Computed values

| compound | space group | theory | remark | E_form [eV per atom] | expt. |
|---|---|---|---|---|---|
| Ge2SbAuTe5 | P3m1 | PET-OMAD-S (machine-learned potential) | - | -0.08 | - |
| Bi3SbS3Te3 | Cm | PET-OMat-S (machine-learned potential) | - | -0.22 | - |
| monoclinic indium gallium aluminum antimonide (InGaAl₃Sb₅) | Cm | rev-vdW-DF2 | - | -0.16 | - |
| Al8As3PBi4 | R3m | DFT (PBE) | - | -0.14 | - |
| trigonal hafnium tungsten aluminum carbide (Hf₃WAl₂C₂) | P3m1 | DFT (PBEsol) | - | -0.58 | - |
| rhombohedral Re₃WS₄Se₄ | R3m | DFT-LDA | doubtful: it includes the strain energy of another functional's geometry | -0.45 | - |
| monoclinic Li₂Sb₂Se₃S | Pm | r2SCAN meta-GGA | - | -0.71 | - |
| tetragonal LuNi₂B₂C | I4/mmm | MACE-MPA-0 (machine-learned potential) | - | -0.54 | - |
| In3AlSb2P2 | Pmm2 | WC | doubtful: it includes the strain energy of another functional's geometry | -0.14 | - |
| monoclinic NbW₂S₅Se | Cm | PBE+D3(BJ) | - | -0.96 | - |
| orthorhombic intermetallic Hf₈Zr₄AlGa₃ | Fmm2 | r2SCAN meta-GGA | - | -0.17 | - |
| monoclinic Cd₃Te₂Se | Cm | SevenNet-l3i5 (machine-learned potential) | - | -0.51 | - |
| monoclinic HfGe₂Si₃N₈ | Pm | RPBE | doubtful: it includes the strain energy of another functional's geometry | -0.54 | - |
| monoclinic W₃MoS₂O₆ | Cm | r2SCAN meta-GGA | doubtful: it includes the strain energy of another functional's geometry | -1.73 | - |
| monoclinic SiO₂ | Cc | WC | doubtful: it includes the strain energy of another functional's geometry | -2.84 | formation enthalpy = -3.135 eV/atom (298.15 K, assessed thermochemical data) |
| monoclinic molybdenum tantalum vanadium oxide (MoTaV₂O₈) | Cm | DFT (PBE) | - | -2.30 | - |